First-principles data

PET-OMAD-S (machine-learned potential) run on In2Al3P2As3 [C2, monoclinic] finished: formation energy from the elements = -0.37 eV per atom
MS2 run on Cs4BeAs2 [R-3m, rhombohedral] finished: formation energy from the elements = -0.45 eV per atom
HSE06 hybrid DFT run on Cs2MnBr6 [Fm-3m], (110) surface, 11.2 Å film finished: surface formation energy = 0.09 J/m²
HSE06 hybrid DFT run on Cd3S2Te [Fdd2], Se substituting for S (site 3 of 3), 1 in 8 finished: theoretical max. energy gap near EF = 1.623 eV, theoretical gap between the highest occupied and lowest unoccupied levels = 1.623 eV
PET-OMat-S (machine-learned potential) run on Ag3Sn [Pm-3m, cubic], Au_Ag center, 1/24 substitution finished: substitution energy = -0.18 eV
HSE06 hybrid DFT run on Mg2Cd2STe3 [Cm, monoclinic], (010) face, t_film = 4.4 Å finished: theoretical lowest direct bandgap = 3.308 eV
AM05 run on Ga4Al3AsSb6 [P1, triclinic], neutral V_Ga center (site 4 of 4), simulation box of 42 atoms (remark: doubtful: the moment doesn't fit the electron count, so bands are partly filled on this k-mesh) finished: total spin magnetic moment of the cell = 1.166 μB, maximum atom-resolved spin moment = 0.206 μB
HSE06 hybrid DFT run on Ag5Cu2 [C2/m, monoclinic] (remark: doubtful: it includes the strain energy of another functional's geometry) finished: formation energy from the elements = 0.05 eV per atom
r2SCAN meta-GGA run on AuAg8 [I4/mmm, tetragonal], (100) face, t_film = 17.2 Å finished: theoretical band gap = 0.00 eV
SCAN run on SrSn2O3 [Cmcm, orthorhombic] finished: theoretical band gap = 0.57 eV
EAM (force field) run on ZrTi2Pt9 [P-3m1] finished: bulk modulus = 187 GPa
DFT-LDA run on MgMnBi2S4Cl2 [C2/m], neutral H interstitial, 30-atom cell, from the pure elements (remark: not the ground state; doubtful: it includes the strain energy of another functional's geometry) finished: formation enthalpy = 0.97 eV
WC run on Ba2TlPCl2 [P-6m2, hexagonal], (11-20) face, t_film = 8.9 Å finished: CBM depth below vacuum = 2.40 eV
DFT (PBEsol) run on FeIr2 [C2/m, monoclinic], (100) face, t_film = 18.6 Å (remark: not the ground state) finished: theoretical band gap = 0.00 eV
DFT (PBEsol) run on YZr3N4 [Pm-3m, cubic], Sc_Zr center, 1/12 substitution (remark: doubtful) finished: substitution energy = -0.30 eV
MACE-MPA-0 (machine-learned potential) run on Hf2Al5Ga [C222] finished: formation energy from the elements = -0.39 eV per atom
HSE06 hybrid DFT run on Fr2WOCl5 [I4mm], (100) surface, 7.1 Å film finished: theoretical band gap = 0.00 eV
r2SCAN meta-GGA run on Rh2ZnIn5 [P42/m, tetragonal] finished: lattice constant a = 6.903 Å, c lattice constant = 7.204 Å
MACE-MPA-0+D3(BJ) (machine-learned potential) run on UB2O6 [C2, monoclinic] finished: volume per atom = 13.4 Å³/atom; vs expt.: volume = 12.88 Å³/atom (296 K, diffraction)
MACE-MPA-0+D3(BJ) (machine-learned potential) run on LuO2 [C2/m, monoclinic] finished: Voigt–Reuss–Hill shear modulus = 70.87 GPa, Hill Young's modulus EH = 187.6 GPa, Poisson's ratio (Voigt–Reuss–Hill average) = 0.324, speed of sound (longitudinal, polycrystalline) = 5.337 km/s, transverse elastic wave velocity in the polycrystal = 2.725 km/s, Debye temperature from elastic constants = 397.0 K
DFT (PBEsol) run on GdInO3 [Pnma], (100) surface, 8.8 Å film finished: maximum atom-resolved spin moment = 6.854 μB
HSE06 hybrid DFT run on MgPtGa3 [I4mm, tetragonal], (100) face, t_film = 5.7 Å finished: theoretical band gap = 0.00 eV
PET-MAD-S 1.6 (machine-learned potential) run on Ru6Pt [C2/m, monoclinic], neutral V_Pt center, Ru-rich limit, 35-atom supercell finished: formation enthalpy = 2.65 eV
HISS run on YGaGe [P3m1, trigonal] finished: theoretical band gap = 0.00 eV
HSE06 hybrid DFT run on Hf2TaNbO8 [Cmm2, orthorhombic] finished: near-Fermi-level density of states (DOS, window half-width ≈ 0.4 eV) = 0.427 states/eV per atom
MS-B86bl run on Sc6PtSe2 [P-62m, hexagonal] (remark: doubtful: it includes the strain energy of another functional's geometry) finished: formation energy from the elements = -0.97 eV per atom
r2SCAN meta-GGA run on Co2Se3, (0001)-oriented slab, thickness ≈ 10 Å (remark: doubtful: the cells may differ in a second way, such as a distortion that only some of them made, so their differences needn't come from the stated change) finished: near-Fermi-level density of states (DOS, window half-width ≈ 0.2 eV) = 0.512 states/eV per atom
vdW-DF-cx run on VRuIr6 [P4/mmm], neutral Ir-on-Ru antisite, 32-atom cell finished: near-Fermi-level density of states (DOS, window half-width ≈ 0.4 eV) = 0.926 states/eV per atom
DFT (PBEsol) run on Cu3Zn [C2/m, monoclinic], neutral V_Cu center (site 3 of 3), Zn-rich limit, 32-atom supercell finished: formation enthalpy = 0.93 eV
r2SCAN meta-GGA run on Ir2AuTe4 [Fd-3m, cubic], neutral V_Ir center, simulation box of 56 atoms finished: near-Fermi-level density of states (DOS, window half-width ≈ 0.4 eV) = 0.424 states/eV per atom
DFT-LDA run on Mn2FeGa [Fm-3m], (110) surface, 4.1 Å film (remark: doubtful: it includes the strain energy of another functional's geometry) finished: surface formation energy = 2.41 J/m²
DFT (PBEsol) run on NiCu2 [P-3m1], (10-10) surface, 10.8 Å film finished: surface formation energy = 2.20 J/m²